First-principles data

ordered Ge1.5Si1.5N4 [Pm, No. 6] (-2.25% uniaxial deformation along [010], cell otherwise fixed) was studied in DFT-PBEsol, where its energy relative to the unstrained structure equals 9.241 meV/atom and its σ (uniaxial, tension positive) equals -11.45 GPa.
Within DFT-PBE, a sheet of GeSe is found to have a cell length a of 3.976 Å, a cell parameter along the b axis of 4.259 Å, a mean nearest-neighbour distance of 2.539 Å and a vertical distance between the top and bottom atoms of 2.609 Å.
Within DFT (LDA), AuGaTe2 [P-6m2] is found to have a theoretical bandgap energy of 0.00 eV.
Within LAK, FePtPdNi [Cmmm, No. 65] is found to have a density of states within about 0.2 eV of the Fermi energy of 0.690 states/eV per atom, a spin polarization ratio near the Fermi energy of -57.06 % and a largest local magnetic moment (spin contribution) of 3.364 μB.
MgSe (magnesium selenide) [P6_3mc, No. 186] was studied in DFT-PBE, where its hole effective mass mh* harmonically averaged over directions equals 0.563 m₀.
Within SCAN, TiMoSi4 [Amm2, No. 38] ((100) plane strained biaxially by -1.2%) is found to have a density of states within about 0.2 eV of the Fermi energy of 0.590 states/eV per atom.
Within DFT (LDA), Ca2In2O5 [Ima2, No. 46] is found to have an average volume per atom of 13.7 Å^3/atom.
Within DFT (LDA), ordered MoS0.25Se1.75 [P3m1, No. 156] ((0001) plane strained biaxially by -0.5%) is found to have an average electron effective mass of 0.57 m₀.
Within HSE06@PBE, SnCdZn2O4 [Pm, No. 6] is found to have a theoretical bandgap energy of 0.95 eV.
Pb2FeGe2O7 [P-42_1m, No. 113] was studied in PBE+U, where its cell length a equals 8.468 Å and its c lattice constant equals 5.449 Å.
Within DFT-PBEsol, ordered PbZr0.5Ti0.5O3 [P4mm, No. 99] ((110) plane strained biaxially by -2.4%) is found to have a theoretical bandgap energy of 2.33 eV.
Within DFT-r2SCAN, Sn5C3 [Cm, No. 8] is found to have an avg. NN distance at the C site (4 neighbors) of 2.283 Å.
Within DFT-PBEsol, ordered Ge0.875Si0.125 [P3m1, No. 156] is found to have a cell length a of 3.988 Å, a c lattice constant of 26.17 Å, a D_calc of 4.942 g/cm3 and a mean nearest-neighbour distance of 2.437 Å.
FeCo2Ga2 [Pmma, No. 51] was studied in DFT-PBE, where its average volume per atom equals 13.2 Å^3/atom.
Within DFT-PBEsol, GaN (gallium mononitride) is found to have an average volume per atom of 11.4 Å^3/atom. When it is measured, the volume is 11.52 Å³/atom (diffraction).
GaAl2BP4 [P3m1, No. 156] was studied in DFT-PBEsol, where its average volume per atom equals 18.1 Å^3/atom.